1. GaAlSe3 (Cmc21): HSE06+D3 mean atomic volume 22 Å³ per atom
2. CaPdH₂ (P4/mmm): r²SCAN mean atomic volume 12 Å³ per atom
3. Nb₅GaB₂ (I4/mcm): r²SCAN mean atomic volume 15 Å³ per atom
4. LaLuCd₂In₂ (P3m1): r²SCAN mean atomic volume 26 Å³ per atom
5. ordered CsHg₀.₅Cd₀.₅Br₃ (P3̄m1): r2SCAN+rVV10 mean atomic volume 34 Å³ per atom
6. Ca₄IrN₃ (Amm2): r2SCAN+rVV10 mean atomic volume 20 Å³ per atom
7. indium(II) telluride (P3̄m1): r2SCAN+rVV10 mean atomic volume 36 Å³ per atom; vs expt.: InTe (Fm-3m): volume = 29.22 Å³/atom (diffraction)
8. TiRhPt2 (P4/mmm): r²SCAN mean atomic volume 15 Å³ per atom
9. K₂Bi₂Ta₂WO₁₂ (Aea2): r²SCAN mean atomic volume 13 Å³ per atom
10. Li₄BaAl (P6/mmm): r²SCAN mean atomic volume 26 Å³ per atom
11. orthorhombic caesium lead chloride (Pnma): r2SCAN+rVV10 mean atomic volume 35 Å³ per atom; vs expt.: CsPbCl3 (Pm-3m): volume = 35.22 Å³/atom (diffraction)
12. Zr₂BTe (P6₃/mmc): GGA-PBE mean atomic volume 19 Å³ per atom